Calculated properties

- strontium zirconium oxide (SrZrO3) (Amm2, orthorhombic): HSE06@PBE computed smallest direct gap 5.710 eV
- pyrite-type PtP2 (Pa-3): HSE06 computed smallest direct gap 2.206 eV
- Sn3PtS5Se3 (Pm, monoclinic): PBE+D3(BJ) computed smallest direct gap 0.684 eV
- ordered InSe0.5S0.5, two-dimensional crystal: PBEsol computed smallest direct gap 1.879 eV
- W2S3Te (P3m1): LDA (VWN) computed smallest direct gap 1.087 eV
- 4H-SnS2, under biaxial strain of -0.8% in the (0001) plane: GW (G0W0 from PBE) computed smallest direct gap 2.254 eV; vs experimental value: unstrained SnS2 (CdI2 type, P-3m1): smallest direct gap = 2.88 eV (single crystal, forbidden direct transitions, optical absorption)
- Ga3AlO6 (Cm), -3.6% uniaxial strain along [010], other dimensions held: HSE06@PBE computed smallest direct gap 4.673 eV; vs experimental value: Al0.5Ga1.5O3 (alloy, monoclinic beta, C2/m): band gap = 5.15 eV (film, XPS energy loss onset)
- magnesium phosphide (Mg3P2) (P-3m1, trigonal), under biaxial strain of +0.5% in the (0001) plane: PBE0@PBE computed smallest direct gap 3.137 eV; vs experimental value: unstrained Mg3P2 (Ia-3): band gap = 1.6 eV (approximate value)
- polar orthorhombic ZrO2, +3% [010] uniaxial strain, lateral dimensions fixed: LDA computed smallest direct gap 3.870 eV; vs experimental value: unstrained ZrO2 (monoclinic, P21/c): smallest direct gap = 5.3 eV (electron energy loss spectroscopy)
- kyanite (Al2SiO5) (P-1, triclinic): PBEsol computed smallest direct gap 5.645 eV; vs experimental value: band gap = 9.4 eV (kyanite, 300 K, normal-incidence specular reflectance)
- ordered In0.75Ga0.25N (P63mc, hexagonal), under biaxial strain of +1% in the (10-10) plane: HSE06@PBE computed smallest direct gap 1.048 eV
- NaHZnP2O7 (P-1), +3% uniaxial strain along [100], other dimensions held: PBE computed smallest direct gap 4.462 eV
- LuAlO3 (P63/mmc), -1% biaxial strain in the (10-10) plane: HSE06@PBE computed smallest direct gap 5.905 eV
- GeSi11 (Pmm2, orthorhombic), +3% strain applied along the [010] axis: HSE06 computed smallest direct gap 0.853 eV
- ordered Al0.75In0.25As (P-43m, cubic), +1% strain applied along the [110] axis: HSE06@PBE computed smallest direct gap 1.815 eV
- ordered Sn0.2Si0.8C (Imm2, orthorhombic), under biaxial strain of -1% in the (001) plane: HSE06@PBE computed smallest direct gap 1.867 eV
- PbGeSi4N8 (R3m, rhombohedral): PW91 computed smallest direct gap 1.154 eV
- ordered Hg0.5Mg0.5S (P63mc, hexagonal): HSE06@PBE computed smallest direct gap 1.733 eV
- indium gallium aluminum arsenide (In2GaAlAs4) (Pmm2, orthorhombic), under biaxial strain of +1.2% in the (010) plane: HSE06 computed smallest direct gap 0.921 eV
- GeBi2Sb2Te7 (P3m1, trigonal), +1.5% [1-100]/[0001] shear strain: HSE06@PBE (remark: doubtful: the step to a band edge, which was taken from another method's bands, may not hold here) computed smallest direct gap 0.458 eV
- yttrium aluminum nitride (YAlN2) (R-3m, rhombohedral), lattice parameters set to InAlN2 values: LDA computed smallest direct gap 1.613 eV
- Mg2AsBr (R3m, rhombohedral): HSE06@PBE computed smallest direct gap 0.840 eV
- MnPS3 (C2/m, monoclinic), under biaxial strain of +1% in the (001) plane: rev-vdW-DF2 computed smallest direct gap 1.096 eV; vs experimental value: unstrained MnPS3 (monoclinic, C2/m): band gap = 3.0 eV
- chalcopyrite ZnGeP2 (I-42d): PBE computed smallest direct gap 1.171 eV; vs experimental value: smallest direct gap = 2.34 eV (300 K, reflectance spectra)